First-principles data

formula, symmetry, lab value, theory, remark, result
cubic Cd2Ru2O7, Fd-3m, -, DFT-r2SCAN, -, largest atomic moment 1.34 μB; magnetisation 0.00 T; lead of parallel spins over the best other order -128.7 meV per magnetic atom
orthorhombic Sc3Pt4In, Pmma, -, DFT-r2SCAN, -, net magnetic moment 0.00 μB/atom
triclinic sodium metaniobate, P-1, NaNbO3 (Pbcm): bulk modulus 157.5 GPa (298 K), DFT-r2SCAN, -, bulk modulus 27 GPa
CuMn3CrO8, R3m, -, r²SCAN+U, -, volume 10.7 Å³/atom
Nb2MnBe2Al, Cmcm, -, DFT-PBEsol, -, formation energy -0.17 eV/atom
Na4SrLa3Ta2V6O24, R32, -, DFT-r2SCAN, -, density 5.97 g/cm³; energy above competing phases 39 meV/atom; cohesive energy 6.20 eV/atom; states at Fermi level 0.21 per eV per atom
triclinic SrTiO2(TeO3), P-1, -, DFT-r2SCAN, -, energy above competing phases 43 meV/atom
Sc3N, R-3, -, DFT-r2SCAN, -, volume 18.4 Å³/atom
(110) tetragonal Be4ZrN4 surface, I4/m, -, DFT-r2SCAN, -, surface energy 1.75 J/m2
tetragonal CrMoO4, I4_1md, -, DFT-HSE06, -, net magnetic moment 0.67 μB/atom
monoclinic Cs2Cu3SbF11, Cm, -, r²SCAN+U, -, formation energy -2.34 eV/atom
orthorhombic CuAuCrO5, Pnma, -, r²SCAN+U, -, volume 13.9 Å³/atom
orthorhombic lithium orthothiogermanate, Pnma, volume 18.59 Å³/atom (diffraction), r²SCANh, -, volume 18.6 Å³/atom
orthorhombic YPt, Cmcm, -, DFT-r2SCAN, -, shear modulus 34 GPa; Young's modulus 93 GPa
trigonal Cu5FeSc5CrO13, P3m1, -, r²SCAN+U, -, largest atomic moment 3.73 μB; magnetisation 0.11 T; lead of parallel spins over the best other order -141 meV per magnetic atom
triclinic Ag3Mn(NO3)F6, P1, -, DFT-r2SCAN, the magnetic order is undecided, largest atomic moment 2.43 μB; magnetisation 0.20 T; lead of parallel spins over the best other order 0.0 meV per magnetic atom